First-principles data

* C₁₀H₁₀Br₄ (space group P2₁/c, #14): r²SCAN+rVV10 formation energy -0.07 eV per atom
* Ca₃Ir₂Ge₃ (space group Cmcm, #63): DFT-r2SCAN formation energy -0.73 eV per atom
* MnPd₁₂In₃ (space group P4/mmm, #123): DFT-r2SCAN formation energy -0.44 eV per atom
* V₅MoCr₄ (space group P4/mmm, #123): DFT-r2SCAN formation energy 0.01 eV per atom
* Rb₃CeU₂Se₆ (space group C2/m, #12): r²SCAN+rVV10 formation energy -1.75 eV per atom
* LaScNi₂Al₄ (space group Amm2, #38): DFT-r2SCAN formation energy -0.58 eV per atom
* Sc₆MgAl (space group P4/mmm, #123): DFT-r2SCAN formation energy -0.11 eV per atom
* MgPd₄In (space group Cmmm, #65): DFT-r2SCAN formation energy -0.54 eV per atom
* Ni₃CoTe₈ (space group C2/m, #12): r²SCAN+rVV10 formation energy -0.23 eV per atom
* GdPd₂Si₂ (space group I4/mmm, #139): DFT-r2SCAN formation energy -0.95 eV per atom
* Sr₂Ir₅Zn₁₂ (space group R3̄m, #166): DFT-r2SCAN formation energy -0.26 eV per atom
* C₁₂H₁₃N₃O₃ (space group P1̄, #2): r²SCAN+rVV10 formation energy -0.26 eV per atom
* AuBe5-type UNi₅: DFT-r2SCAN formation energy -0.21 eV per atom [experimental value: formation enthalpy = -237.2 kJ/mol, or -0.4098 eV/atom (295 K, solution calorimetry in liquid aluminium)]
* SrLa₂Mn₃O₉ (space group P3̄m1, #164): r²SCAN+U formation energy -2.87 eV per atom
* Os₃AlSi₂ (space group P4/mmm, #123): DFT-r2SCAN formation energy -0.43 eV per atom
* TlFeTc₂O₈ (space group P1̄, #2): r²SCAN+U formation energy -1.54 eV per atom
* Na2PbNpCl8 (space group P2/m): r²SCAN+U formation energy -1.89 eV per atom
* Y₈P₃OS₄ (space group R3̄m, #166): DFT-r2SCAN formation energy -2.21 eV per atom
* FrPrSe₄ (space group P4/nbm, #125): r²SCAN+rVV10 formation energy -1.37 eV per atom
* TiRhAu (space group Imm2): DFT-r2SCAN formation energy -0.62 eV per atom
* Ba7Nb6O21 (space group R-3m): DFT-r2SCAN formation energy -3.18 eV per atom
* KCo₂MnCl₈ (space group R3̄, #148): r²SCAN+U+rVV10 formation energy -1.26 eV per atom
* GdRh₃Si₂ (space group P6/mmm, #191): DFT-r2SCAN formation energy -1.06 eV per atom
* C₇H₁₀CuO₁₀ (space group P1̄, #2): r²SCAN+rVV10 formation energy -0.81 eV per atom
* Ba5Al5Bi (space group P-6m2): DFT-r2SCAN formation energy -0.52 eV per atom
* Ni2VTe3 (space group P21/m): r²SCAN+rVV10 formation energy -0.35 eV per atom
* C₁₃H₁₂BF₂N₃ (space group P1̄, #2): r²SCAN+rVV10 formation energy -0.29 eV per atom
* Na2AgNbSe4 (space group I-42m): DFT-r2SCAN formation energy -0.91 eV per atom
* Ce2UO6 (space group P-3m1): r²SCAN+U formation energy -3.77 eV per atom
* AlTi₂VO₆ (space group P1, #1): r²SCAN+U formation energy -3.05 eV per atom
* Hf4BC2 (space group Cmcm): DFT-r2SCAN formation energy -0.81 eV per atom
* Ba₃OsO₆ (space group P1̄, #2): DFT-r2SCAN formation energy -2.37 eV per atom